Calculated properties

We ran r2SCAN meta-GGA on triclinic NiTeSe₂ (P1) and found that its mean atomic volume is 23 Å3/atom.
As measured, Er2CrS4 (Pca21) has a volume of 20.82 Å³/atom (293 K, diffraction). When Er2CrS4 (Pca21) is calculated with r2SCAN meta-GGA, the mean atomic volume is 21 Å3/atom.
When Tl2MnZr2Te6 (C2/m) is calculated with r2SCAN+rVV10, the mean atomic volume is 33 Å3/atom.
When hexagonal BaAu₄In₆ (P-6m2) is calculated with r2SCAN meta-GGA, the mean atomic volume is 24 Å3/atom.
We ran r2SCAN+rVV10 on orthorhombic HgPaCl₄ (Imma) and found that its mean atomic volume is 34 Å3/atom.
When trigonal YbCrPoO₆ (P-31c) is calculated with r2SCAN meta-GGA, the mean atomic volume is 13 Å3/atom.
We ran r2SCAN meta-GGA on tetragonal Ca₂AgZn₇ (P-4m2) and found that its mean atomic volume is 19 Å3/atom.
When RbNaSiS3 (P-1) is calculated with r2SCAN+rVV10, the mean atomic volume is 26 Å3/atom.